PET-OMAD-S+D3(BJ) (machine-learned potential) predicts that ordered In0.5Ga0.5Se (R3m) has a G_VRH of 19.96 GPa, a Hill Young's modulus EH of 50.47 GPa, an elastic stiffness c11 of 79.86 GPa, an elastic stiffness c12 of 28.30 GPa, an elastic stiffness c13 of 16.23 GPa and an elastic stiffness c33 of 51.21 GPa.
DFT-LDA gives ordered GaAs0.75P0.25 (P-43m) a G_VRH of 48.45 GPa, a Hill Young's modulus EH of 120.2 GPa, an enthalpy of mixing ΔH_mix from the F-43m end members GaAs and GaP of 6.158 meV per atom, a Hill-averaged Poisson ratio of 0.241, a HV (empirical estimate) of 7.316 GPa and a longitudinal wave speed cL in a polycrystal of 5.251 km/s.
PET-OMAD-S+D3(BJ) (machine-learned potential) gives BiSbSe3 (R3m) a G_VRH of 24.38 GPa, a Hill Young's modulus EH of 62.80 GPa, an elastic stiffness c11 of 81.51 GPa, an elastic stiffness c12 of 27.39 GPa, an elastic stiffness c13 of 39.28 GPa and an elastic stiffness c33 of 69.60 GPa.
PET-MAD-S 1.6 (machine-learned potential) predicts that the Ag-Pd-Sn compound Ag2PdSn (Pmn21) has a G_VRH of 27.82 GPa, a Hill Young's modulus EH of 76.50 GPa, a Hill-averaged Poisson ratio of 0.375, a longitudinal wave speed cL in a polycrystal of 3.670 km/s, a polycrystalline shear wave velocity of 1.641 km/s and a Debye temperature from elastic wave velocities of 211.4 K.
DFT (PBEsol) gives HfGeZrTiO8 (P2) a G_VRH of 52.21 GPa, a Hill Young's modulus EH of 143.4 GPa, a maximum phonon frequency at Γ (simulation cell) of 814.5 cm-1, an enthalpy of mixing ΔH_mix from the C222 end members Hf2ZrTiO8 and Ge2ZrTiO8 of 7.938 meV per atom, a Hill-averaged Poisson ratio of 0.373 and a longitudinal wave speed cL in a polycrystal of 6.695 km/s.
PET-OMat-S (machine-learned potential) gives CoNiGe2Si2 (R3m) a G_VRH of 36.23 GPa, a Hill Young's modulus EH of 99.89 GPa, an elastic stiffness c11 of 184.7 GPa, an elastic stiffness c12 of 111.8 GPa, an elastic stiffness c13 of 114.2 GPa and an elastic stiffness c33 of 186.0 GPa.
PET-OMat-S (machine-learned potential) gives the hafnium niobium nitride HfNbN2 (P-6m2) a G_VRH of 149.6 GPa, a Hill Young's modulus EH of 382.5 GPa, an elastic stiffness c11 of 516.7 GPa, an elastic stiffness c12 of 182.8 GPa, an elastic stiffness c13 of 166.1 GPa and an elastic stiffness c33 of 529.6 GPa.
PBEsol+D3(BJ)-ATM gives the sodium lithium niobium oxide NaLiNb2O6 (R3) a G_VRH of 42.93 GPa, a Hill Young's modulus EH of 111.3 GPa, an enthalpy of mixing ΔH_mix from the R-3 end members LiNbO3 and NaNbO3 of 8.800 meV per atom, a Hill-averaged Poisson ratio of 0.297, a longitudinal wave speed cL in a polycrystal of 5.759 km/s and a polycrystalline shear wave velocity of 3.096 km/s.
PET-MAD-S 1.6+D3(BJ) (machine-learned potential) gives MgSbSe3 (R-3) a G_VRH of 21.30 GPa, a Hill Young's modulus EH of 52.84 GPa, an elastic stiffness c11 of 84.34 GPa, an elastic stiffness c12 of 21.56 GPa, an elastic stiffness c13 of 14.29 GPa and an elastic stiffness c33 of 48.72 GPa.
PET-OMat-S (machine-learned potential) gives the vanadium molybdenum cobalt silicide VMo3Co4Si4 (P-43m) a G_VRH of 81.57 GPa, a Hill Young's modulus EH of 214.3 GPa, a maximum phonon frequency at Γ (simulation cell) of 365.8 cm-1 and an enthalpy of mixing ΔH_mix from the F-43m end members VCoSi and MoCoSi of -15.47 meV per atom.
MACE-MPA-0 (machine-learned potential) gives the molybdenum chromium boride MoCr3B4 (Amm2) a G_VRH of 224.8 GPa and a Hill Young's modulus EH of 545.2 GPa.
MACE-MPA-0 (machine-learned potential) gives Co3Cu2 (Immm) a G_VRH of 80.53 GPa, a Hill Young's modulus EH of 208.3 GPa, a Hill-averaged Poisson ratio of 0.293, a longitudinal wave speed cL in a polycrystal of 5.568 km/s, a polycrystalline shear wave velocity of 3.011 km/s and a Debye temperature from elastic wave velocities of 445.0 K.
PET-OMat-S (machine-learned potential) gives MgZn2S2Se (I-4m2) a G_VRH of 26.03 GPa, a Hill Young's modulus EH of 68.15 GPa, an elastic stiffness c11 of 103.3 GPa, an elastic stiffness c12 of 27.23 GPa, an elastic stiffness c13 of 48.30 GPa and an elastic stiffness c33 of 80.87 GPa.
MACE-MPA-0 (machine-learned potential) gives Cs2AgGaCl6 (P-3m1) a G_VRH of 3.99 GPa, a Hill Young's modulus EH of 10.73 GPa, an elastic stiffness c11 of 19.14 GPa, an elastic stiffness c12 of 8.55 GPa, an elastic stiffness c13 of 3.70 GPa and an elastic stiffness c33 of 34.08 GPa.
PET-OMat-S (machine-learned potential) predicts that the Ni-In compound NiIn2 (I4/mcm) has a G_VRH of 21.14 GPa, a Hill Young's modulus EH of 56.47 GPa, an elastic stiffness c11 of 105.4 GPa, an elastic stiffness c12 of 61.42 GPa, an elastic stiffness c13 of 43.64 GPa and an elastic stiffness c33 of 54.07 GPa.
PET-OMat-S (machine-learned potential) predicts that the hafnium niobium titanium carbide HfNb3Ti2C6 (C2/m) has a G_VRH of 172.7 GPa and a Hill Young's modulus EH of 424.4 GPa.
PBEsol+D3(BJ) gives ordered HgTe0.25S0.75 (P-43m) a G_VRH of 11.58 GPa, a Hill Young's modulus EH of 32.62 GPa, a maximum phonon frequency at Γ (simulation cell) of 262.2 cm-1, an enthalpy of mixing ΔH_mix from the F-43m end members HgTe and HgS of 22.98 meV per atom, a Hill-averaged Poisson ratio of 0.409 and a longitudinal wave speed cL in a polycrystal of 3.068 km/s.
DFT (PBEsol) gives the Pd-Pt compound PdPt3 (Pm-3m) a G_VRH of 71.93 GPa, a Hill Young's modulus EH of 198.2 GPa, a maximum phonon frequency at Γ (simulation cell) of 210.6 cm-1, a Hill-averaged Poisson ratio of 0.378, a longitudinal wave speed cL in a polycrystal of 4.349 km/s and a polycrystalline shear wave velocity of 1.930 km/s.
MACE-MPA-0 (machine-learned potential) predicts that the barium lead zinc oxide BaPb2Zn3O6 (C2) has a G_VRH of 22.74 GPa, a Hill Young's modulus EH of 62.26 GPa, a maximum phonon frequency at Γ (simulation cell) of 529.6 cm-1, a Hill-averaged Poisson ratio of 0.369, a longitudinal wave speed cL in a polycrystal of 3.957 km/s and a polycrystalline shear wave velocity of 1.805 km/s.
PET-OMAD-S+D3(BJ) (machine-learned potential) gives SiGe2S6 (C2) a G_VRH of 23.06 GPa, a Hill Young's modulus EH of 57.05 GPa, a maximum phonon frequency at Γ (simulation cell) of 526.9 cm-1, an enthalpy of mixing ΔH_mix from the P3221 end members SiS2 and GeS2 of -1.022 meV per atom, a Hill-averaged Poisson ratio of 0.237 and a longitudinal wave speed cL in a polycrystal of 4.538 km/s.
MACE-MPA-0 (machine-learned potential) gives NbMnGe4 (C2/m) a G_VRH of 58.36 GPa and a Hill Young's modulus EH of 144.4 GPa.
GFN1-xTB (tight binding) predicts that zinc blende InP (F-43m) has a G_VRH of 25.25 GPa, a Hill Young's modulus EH of 67.42 GPa, an elastic stiffness c11 of 90.65 GPa, an elastic stiffness c12 of 56.72 GPa, an elastic stiffness c44 of 32.97 GPa and a Hill-averaged Poisson ratio of 0.335. Measurements on it find a shear modulus of 36.5 GPa (zincblende, isotropic polycrystal average), a Young's modulus of 92 GPa (zincblende, single crystal, 300 K, any direction within (111) plane, derived from measured elastic constants, ultrasound velocity), a C11 of 102.2 GPa (single crystal, 298 K), a C12 of 56.1 GPa (zincblende, 300 K), a C44 of 46 GPa and a Poisson's ratio of 0.369 (zincblende, single crystal, 300 K, stress and transverse strain within {111} plane, from measured elastic constants, ultrasonic wave velocities).
DFT (PBE) predicts that zinc blende GaSb (remark: doubtful) has a G_VRH of 13.76 GPa, a Hill Young's modulus EH of 37.39 GPa, an elastic stiffness c11 of 65.85 GPa, an elastic stiffness c12 of 33.18 GPa, an elastic stiffness c44 of 12.27 GPa and a Hill-averaged Poisson ratio of 0.359. When it is measured, the shear modulus is 35.4 GPa (zincblende, isotropic polycrystal average), the Young's modulus is 88 GPa (zincblende, isotropic polycrystal average), the C11 is 88.4 GPa (at 298 K, from ultrasonic wave velocities), the C12 is 40.4 GPa (ZnS type, single crystal, adiabatic), the C44 is 43.2 GPa (300 K) and the Poisson's ratio is 0.248 (isotropic average of measured elastic constants).
PET-OMAD-S (machine-learned potential) predicts that GeSi4C (P3m1) has a G_VRH of 57.32 GPa, a Hill Young's modulus EH of 144.6 GPa, an elastic stiffness c11 of 166.1 GPa, an elastic stiffness c12 of 52.45 GPa, an elastic stiffness c13 of 60.94 GPa and an elastic stiffness c33 of 242.7 GPa.
SevenNet-0+D3(BJ) (machine-learned potential) gives InAlO3 (C2/m) a G_VRH of 60.66 GPa, a Hill Young's modulus EH of 159.8 GPa, a Hill-averaged Poisson ratio of 0.317, a longitudinal wave speed cL in a polycrystal of 6.561 km/s, a polycrystalline shear wave velocity of 3.397 km/s and a Debye temperature from elastic wave velocities of 494.6 K.
SevenNet-l3i5 (machine-learned potential) gives Cd2Zn2SeTe3 (R3m) a G_VRH of 15.43 GPa, a Hill Young's modulus EH of 41.10 GPa, an elastic stiffness c11 of 65.66 GPa, an elastic stiffness c12 of 29.91 GPa, an elastic stiffness c13 of 25.64 GPa and an elastic stiffness c33 of 72.48 GPa.
DFT (PBEsol) gives Rb2SnI6 (Fm-3m) (remark: doubtful) a G_VRH of 2.57 GPa, a Hill Young's modulus EH of 7.20 GPa, an elastic stiffness c11 of 12.62 GPa, an elastic stiffness c12 of 12.29 GPa, an elastic stiffness c44 of 7.78 GPa and a Hill-averaged Poisson ratio of 0.403.
PET-MAD-S 1.6 (machine-learned potential) predicts that the Pt-Au compound PtAu (P4/mmm) has a G_VRH of 36.32 GPa, a Hill Young's modulus EH of 101.8 GPa, a ΔE_mix vs. Fm-3m Au and Fm-3m Pt of 75.07 meV per atom, a Hill-averaged Poisson ratio of 0.401, a longitudinal wave speed cL in a polycrystal of 3.338 km/s and a polycrystalline shear wave velocity of 1.356 km/s.
DFT (PBEsol) gives the niobium lead silicide Nb6PbSi (Pm-3) a G_VRH of 76.16 GPa, a Hill Young's modulus EH of 200.6 GPa, a maximum phonon frequency at Γ (simulation cell) of 263.6 cm-1, a Hill-averaged Poisson ratio of 0.317, a longitudinal wave speed cL in a polycrystal of 5.492 km/s and a polycrystalline shear wave velocity of 2.842 km/s.
SevenNet-0 (machine-learned potential) gives TaAsO5 (P4/nmm) a G_VRH of 56.28 GPa, a Hill Young's modulus EH of 145.9 GPa, an elastic stiffness c11 of 250.6 GPa, an elastic stiffness c12 of 70.70 GPa, an elastic stiffness c13 of 74.35 GPa and an elastic stiffness c33 of 156.3 GPa.
DFT (PBEsol) predicts that ordered Cd0.25Hg0.75S (P-43m) (remark: doubtful) has a G_VRH of 13.87 GPa, a Hill Young's modulus EH of 38.67 GPa, a Hill-averaged Poisson ratio of 0.394, a longitudinal wave speed cL in a polycrystal of 3.387 km/s, a polycrystalline shear wave velocity of 1.418 km/s and a Debye temperature from elastic wave velocities of 162.6 K.
PET-OMat-S (machine-learned potential) gives the hafnium tungsten nitride HfWN2 (P-6m2) a G_VRH of 190.2 GPa, a Hill Young's modulus EH of 472.8 GPa, an elastic stiffness c11 of 561.0 GPa, an elastic stiffness c12 of 146.6 GPa, an elastic stiffness c13 of 185.6 GPa and an elastic stiffness c33 of 609.0 GPa.